With HSE06, we obtain for Ti2CuAl (P4/mmm) an average volume per atom of 15.1 Å^3/atom.

Calculations on Mg3Cu2Tl (P4/mmm) with r2SCAN+SOC yield an average volume per atom of 18.1 Å^3/atom.

Calculations on ZrTa2MoB4 (Pmm2) with PBEsol yield an average volume per atom of 11.3 Å^3/atom.

Calculations on GeLi2S2Se2Zn (C2, No. 5) with r2SCAN yield an average volume per atom of 21.3 Å^3/atom.

Measurements on AuI (P42/ncm) find a volume of 32.48 Å³/atom (diffraction). Calculations on AuI (C2/m, No. 12) with rVV10 yield an average volume per atom of 35.3 Å^3/atom.

Calculations on Pd2Ta5 (I4/mmm, No. 139) with PBEsol yield an average volume per atom of 16.7 Å^3/atom.

Calculations on Ba2BiNbO6 (R-3, No. 148) ((0001) plane strained biaxially by -2%) with PET-OMat-S (machine-learned potential) yield an average volume per atom of 16.1 Å^3/atom.

With LDA, we obtain for HfSi2Ta2Zr (Fmm2, No. 42) an average volume per atom of 16.5 Å^3/atom.

With r2SCAN+D4, we obtain for Rb3SbF6 (R3) an average volume per atom of 20.4 Å^3/atom.

When unstrained CdS (F-43m) is measured, the volume is 24.81 Å³/atom (diffraction). With HSE06, we obtain for CdS (R3m, No. 160) ((0001) plane strained biaxially by +2.25%) an average volume per atom of 26.1 Å^3/atom.

Calculations on trirutile Bi2MgO6 ((001) plane strained biaxially by -1%) with LDA yield an average volume per atom of 12.5 Å^3/atom.

With r2SCAN+rVV10, we obtain for Al4Mo3Nb (Pm, No. 6) an average volume per atom of 15.4 Å^3/atom.